Simulation summary

PbSb2O6-type CaSb2O6 (space group P-31m, trigonal)
functional: DFT-PBE
theoretical largest gap near EF: 2.719 eV
theoretical ε(lowest unoccupied) − ε(highest occupied): 2.719 eV
measured: band gap = 5.0 eV (powder, optical)

alpha-cristobalite-like CO2
functional: HSE06@PBE
theoretical largest gap near EF: 9.022 eV
theoretical ε(lowest unoccupied) − ε(highest occupied): 9.022 eV

Sn2GeSeTe2 (space group P3m1), S substituting for Te (6-fold site), 1 in 8
functional: DFT-r2SCAN
theoretical largest gap near EF: 0.323 eV
theoretical ε(lowest unoccupied) − ε(highest occupied): 0.323 eV

Nb2O5 (space group Pbam, orthorhombic)
functional: DFT-PBE
theoretical largest gap near EF: 2.445 eV
theoretical ε(lowest unoccupied) − ε(highest occupied): 2.445 eV
measured: Nb2O5 (phase not stated): band gap = 3.4 eV (n-type)

ordered WSe1.5Te0.5 (space group P-3m1, trigonal), neutral native Te interstitial, 36-atom cell
functional: B3LYP
theoretical largest gap near EF: 1.345 eV
theoretical ε(lowest unoccupied) − ε(highest occupied): 1.345 eV

Cs2NaYF6 (space group Fm-3m, cubic), substitutional S on the F site, 8.33% S
functional: DFT-PBE
theoretical largest gap near EF: 3.835 eV
theoretical ε(lowest unoccupied) − ε(highest occupied): 0.412 eV

Ge5Si3 (space group P3m1), neutral O interstitial, 48-atom cell
functional: HSE06@PBE
theoretical largest gap near EF: 0.707 eV
theoretical ε(lowest unoccupied) − ε(highest occupied): 0.707 eV

ordered Sn0.25Si0.75C (space group P3m1, trigonal), neutral Si vacancy (site 2 of 3), under -1.5% of biaxial strain in the (0001) plane (on the ordered crystal's own axes), 32-atom cell
functional: DFT-r2SCAN
theoretical largest gap near EF: 0.594 eV
theoretical ε(lowest unoccupied) − ε(highest occupied): 0.000 eV

GaAs, neutral H in an interstitial position, 32-atom cell
functional: DFT-HSE06
remark: doubtful: a missing or small moment may come from starting with too little spin, or none
theoretical largest gap near EF: 1.018 eV
measured: undoped GaAs (F-43m): band gap = 1.4 eV (300 K)

YScInN3 (space group Pmmm, orthorhombic), neutral Sc vacancy, 24-atom cell
functional: DFT-PBE
theoretical largest gap near EF: 1.761 eV
theoretical ε(lowest unoccupied) − ε(highest occupied): 0.000 eV

SnPtS4 (space group P2/m, monoclinic)
functional: DFT-PBEsol
theoretical largest gap near EF: 0.665 eV
theoretical ε(lowest unoccupied) − ε(highest occupied): 0.665 eV

ZrPCl (space group P3m1, trigonal), neutral native Zr interstitial, under +0.8% of biaxial strain in the (0001) plane, 27-atom cell
functional: PBE+D3(BJ)
theoretical largest gap near EF: 0.490 eV
theoretical ε(lowest unoccupied) − ε(highest occupied): 0.000 eV